Calculated properties

Q: What does r2SCAN give for chalcopyrite CdSnAs$_2$ [I$\bar{4}$2d, tetragonal] (+2% [100] uniaxial strain)?
A: The E$_{strained}$ − E$_{unstrained}$ is 1.560 meV atom⁻¹ and the longitudinal stress in uniaxial tension (+) or compression (−) is 0.945 GPa.

Q: What does rVV10 give for C8H26Al2N4 [P-1] (+2% biaxial strain in the (001) plane)?
A: The E$_{strained}$ − E$_{unstrained}$ is 0.343 meV atom⁻¹ and the average in-plane stress (σ$_{xx}$ + σ$_{yy}$)/2 (tensile > 0) is 0.384 GPa.

Task: estimate the SevenNet-l3i5 (machine-learned potential) result for Ti$_6$C$_3$N$_2$ [C2/m, monoclinic] (-2% (010) biaxial strain).
Answer: E$_{strained}$ − E$_{unstrained}$ 12.49 meV atom⁻¹ and average in-plane stress (σ$_{xx}$ + σ$_{yy}$)/2 (tensile > 0) -9.368 GPa

Q: What does r2SCAN+rVV10 give for PtNi$_3$S$_6$ [R$\bar{3}$, rhombohedral] (R$\bar{3}$ ordering, 50% unlike pairs)?
A: The ΔE$_f$ is -0.45 eV per atom.

Task: estimate the PBEsol result for Pd4In3 [I4/mmm] (on the lattice of Ag4In3) (remark: doubtful).
Answer: DOS within ~0.2 eV of E$_F$ 0.420 states/eV per atom

Task: estimate the PBEsol result for VMnIrNi [Pmmm] (on the lattice of VMnIrRh) (remark: doubtful).
Answer: element-resolved orbital moment for the most magnetic element 0.015 Bohr magnetons

Task: estimate the HSE06 result for Ta$_2$MoOs [Fm$\bar{3}$m, cubic] (+4.5% (111) biaxial strain).
Answer: theoretical bandgap energy 0.00 eV

Q: What does HSE12s give for chalcopyrite CuAlTe$_2$ (-0.8% [100] uniaxial strain)?
A: The theoretical bandgap energy is 2.36 eV.
As measured, unstrained CuAlTe2 (I-42d) has a band gap of 2.06 eV.

Q: What does r2SCAN give for CsCl-type RhFe (using the RhGa cell parameters)?
A: The elastic stiffness constant C$_{44}$ is 97.39 GPa, the largest single-site spin moment (m$_{max}$) is 3.388 Bohr magnetons, the Hill-averaged Poisson ratio is 0.323, the speed of sound (longitudinal, polycrystalline) is 5.628 km s⁻¹, the speed of sound (shear waves, polycrystal) is 2.877 km s⁻¹ and the Debye characteristic temperature from elastic data is 402.3 K.
In experiments on unstrained RhFe (CsCl type, Pm-3m), the ordered moment is 3.17 μB (for Fe, ferromagnetic state above 320 K, near-equiatomic).

Q: What does rVV10 give for C$_6$Al$_2$Cl$_{10}$N$_2$S$_4$ [P$\bar{1}$, triclinic] (pressurized to 4.5 GPa) (remark: doubtful)?
A: The reciprocal of the direction-averaged inverse hole effective mass is 3.928 m_e.

Q: What does r2SCAN give for V3Mn4Si [Pmmm] (remark: doubtful)?
A: The magnetic moment is 0.62 μ_B/atom.

Q: What does PBEsol give for MnSe [P6$_3$/mmc, hexagonal] (90-degree spiral spin configuration)?
A: The magnetic moment is 0.00 μ_B/atom.